Simulation summary

Crystal & Symmetry & Case & expt. & Functional & Remark & Result \\
\hline
ordered Sc$_{0.5}$In$_{0.5}$N & Pmmm & neutral missing N atom (next to 6 Sc), 24-atom cell, from the pure elements & - & HSE & doubtful: it includes the strain energy of another functional's geometry & E$_{f}$ 4.64 eV \\
Rb$_{2}$NaMnH$_{6}$ & P$\bar{3}$m1 & neutral missing Mn atom, 60-atom cell & - & r²SCAN+rVV10 & - & total spin moment per cell 13 μ_B \\
CaZnGe & P31m & - & - & LDA & - & average DOS within approximately ±0.4 eV of the Fermi level 0.169 states/eV per atom \\
MgTiAu$_{4}$ & Cmmm & - & - & MACE-MPA-0 (machine-learned potential) & - & lowest ω$_{opt}$(Γ) (< 0 if imaginary) 36.09 1/cm \\
(11$\bar{2}$0) Co$_{6}$PdNi surface & P3m1 & 5.0 Å film & - & HSEsol & doubtful: the run may have ended in a false, metastable or unconverged electronic or spin state & magnetic moment 1.62 μ_B/atom \\
ordered Mg$_{0.25}$Cd$_{0.75}$Se & P3m1 & neutral missing Cd atom (site 2 of 3), 32-atom cell, from the pure elements & - & LDA & doubtful: it includes the strain energy of another functional's geometry & E$_{f}$ 3.68 eV \\
EuBrI & Pnma & - & - & r²SCAN & - & computed widest gap in the density of states around E$_{F}$ 0.826 eV; computed occupied-unoccupied gap 0.826 eV \\
(001) LaAlO$_{3}$ surface & C2/c & 11.3 Å film & - & PBEsol+D3 & - & ionisation energy 4.92 eV \\
KAuBr$_{3}$ & - & slab cut parallel to the (100) plane, about 11 Å thick (on the ordered crystal's own axes) & - & BLYP+D3(BJ) & - & computed minimum direct energy gap 0.498 eV \\
SrIrGe$_{2}$ & C2/c & - & - & GGA-PBEsol & - & average DOS within approximately ±0.4 eV of the Fermi level 0.475 states/eV per atom \\
Co2FeSi & Fm-3m & - & ordered moment 2.6 μB (L2_1 full Heusler, for Fe, 300 K, XMCD at L2) & GGA-PBEsol & - & average DOS within approximately ±0.4 eV of the Fermi level 1.129 states/eV per atom; electron spin polarization in an energy window around E$_{F}$ -67.13 %; highest spin moment of any atom 2.704 μ_B \\
Sc2ZrS & C2/m & - & - & r²SCAN+D3(BJ) & - & mean atomic volume 21.0 Å³/atom \\
Ag4Ga4TeSSe6 & #1 & - & - & r²SCAN & - & D$_{calc}$ 5.445 g/cc; ⟨d$_{NN}$⟩ 2.408 Å; lattice parameter a 7.186 Å; cell parameter along the b axis 7.247 Å; lattice constant c 8.334 Å; avg. distance from S to its 4 NNs 2.396 Å \\
ScPtAg & P2$_{1}$/m & - & - & BEEF-vdW & - & average DOS within approximately ±0.4 eV of the Fermi level 0.526 states/eV per atom \\
CrSb$_{3}$S$_{8}$ & R$\bar{3}$m & nanosheet, 1 layer & - & rVV10 & - & E$_{vac}$ − E$_{F}$ 5.65 eV \\
HoAu$_{2}$ & I4/mmm & - & - & MACE-MPA-0 (machine-learned potential) & - & E$_{form}$ -0.88 eV per atom \\
Li2BaAs2 & I4/mmm & (100) surface, 9.0 Å film & - & r²SCAN & - & ionisation energy 2.88 eV \\
(010) SrMgH$_{4}$ surface & Cmc2$_{1}$ & 13.3 Å film & - & MACE-MPA-0 (machine-learned potential) & - & surface energy per unit area 0.49 J/m2 \\
ordered Hf$_{0.875}$Ti$_{0.125}$C & P4/mmm & neutral missing Hf atom (site 4 of 4), 32-atom cell, from the pure elements & - & GGA-PBEsol & - & E$_{f}$ 9.46 eV \\
Ta$_{5}$Ti$_{3}$C$_{8}$ & R3m & substitutional P impurity at the C site (site 2 of 8), 12.5% P & - & r²SCAN & - & average DOS within approximately ±0.4 eV of the Fermi level 0.346 states/eV per atom \\
Zr3S2Se4 & C2/m & sheet, 3 layers & - & vdW-DF & doubtful & effective mass of electrons 0.46 m_0 \\
NbTeSeI$_{2}$ & C2/m & nanosheet, 2 layers & - & HSE06+D3 & - & cleaving energy 0.19 J/m2 \\
Ti2Sn2S5Se3 & Cm & N substituting for S (site 3 of 4), 1 in 10 & - & PET-OMat-S (machine-learned potential) & - & ΔE$_{sub}$ 1.89 eV \\
Cd$_{4}$FeOTe$_{2}$Se$_{2}$ & C2 & - & - & SevenNet-l3i5 (machine-learned potential) & - & isotropic aggregate V$_{S}$ 1.399 km s⁻¹; θ$_{D}$^el 155.8 K \\
(11$\bar{2}$0) InAl$_{3}$As$_{3}$Sb surface & R3m & 6.3 Å film & - & HSE & - & conduction band minimum below the vacuum level 4.68 eV \\
Ca$_{6}$Pd$_{2}$Ge & P31m & neutral Ca on the Pd site, 27-atom cell & - & HSE & - & average DOS within approximately ±0.4 eV of the Fermi level 0.472 states/eV per atom \\
Nb$_{10}$Si$_{6}$C & P$\bar{3}$1m & neutral Si on the Nb site (site 1 of 3), 34-atom cell, from the pure elements & - & HSE & doubtful: it includes the strain energy of another functional's geometry & E$_{f}$ 1.93 eV \\
(110) OsRuP$_{4}$ surface & P2/m & 5.0 Å film & - & r²SCAN & - & computed minimum direct energy gap 0.537 eV \\
TiV$_{3}$N & P4/mmm & - & - & r²SCAN & - & mean atomic volume 12.5 Å³/atom \\
Fe4ZnGa & C2/m & (010) surface, 8.1 Å film & - & r²SCAN & - & ⟨d$_{NN}$⟩ 2.467 Å; distance between the top and bottom atomic planes of the slab 6.242 Å; shortest interatomic distance d$_{min}$ 2.438 Å \\
SnGeS4 & I-4 & - & - & r²SCAN & - & mean atomic volume 26.4 Å³/atom \\
Sr$_{2}$MgAg & P4/mmm & substitutional Sn impurity at the Mg site, 1 in 8 & - & r²SCAN & - & average DOS within approximately ±0.4 eV of the Fermi level 0.739 states/eV per atom \\